When rhombohedral Cd4 Pb1 S4 Se1 [R3m, no. 160] (in the unit cell of Cd₄HgS₄Se) is calculated with PBEsol (remark: without LO-TO splitting), the ω_max(Γ) is 322 cm^-1. When rhombohedral Au1 C1 Ti2 [R3m, no. 160] is calculated with HSE06 (remark: without LO-TO splitting), the ω_max(Γ) is 646 cm^-1. When orthorhombic ordered Ga₀.₇₅Al₀.₂₅Sb [Amm2, no. 38] (uniaxial [001] strain of +1.2%) is calculated with r²SCAN (remark: without LO-TO splitting), the ω_max(Γ) is 324 cm^-1. We ran r²SCAN on rhombohedral Bi1 F6 Tl1 [R3̄, no. 148] (+2.4% (101̄0) biaxial strain) (remark: without LO-TO splitting) and found that its ω_max(Γ) is 506 cm^-1. When tetragonal Ag2 Cd1 S4 Zr1 [I4̄, no. 82] is calculated with PBEsol (remark: without LO-TO splitting), the ω_max(Γ) is 359 cm^-1. When orthorhombic Ba2 Cd1 S4 Sr1 [Cmmm, no. 65] is calculated with r²SCAN (remark: without LO-TO splitting), the ω_max(Γ) is 267 cm^-1. When laitakarite (Bi₄Se₃) [R3̄m, no. 166] (uniaxial [11̄00] strain of -1.5%) is calculated with rVV10 (remark: without LO-TO splitting), the ω_max(Γ) is 154 cm^-1. Experiment gives BiNbO4 (Pnna) a highest zone-centre phonon of 894 cm⁻¹ (powder, Raman scattering at room temperature). When monoclinic bismuth orthoniobate [C2/c, no. 15] is calculated with PBEsol (remark: without LO-TO splitting), the ω_max(Γ) is 737 cm^-1. When tetragonal Al2 Se2 Te1 [I4₁md, no. 109] is calculated with PET-OMAD-S (machine-learned potential) (remark: without LO-TO splitting), the ω_max(Γ) is 425 cm^-1. We ran PET-OMAD-S (machine-learned potential) on rhombohedral magnesium zirconium trioxide [R3c, no. 161] (remark: without LO-TO splitting) and found that its ω_max(Γ) is 722 cm^-1. When Mg2SnS3O [Cm] is calculated with PET-OMAD-S (machine-learned potential) (remark: without LO-TO splitting), the ω_max(Γ) is 553 cm^-1. We ran r²SCAN on Ga4PBi2Sb [R3m] (remark: without LO-TO splitting) and found that its ω_max(Γ) is 333 cm^-1.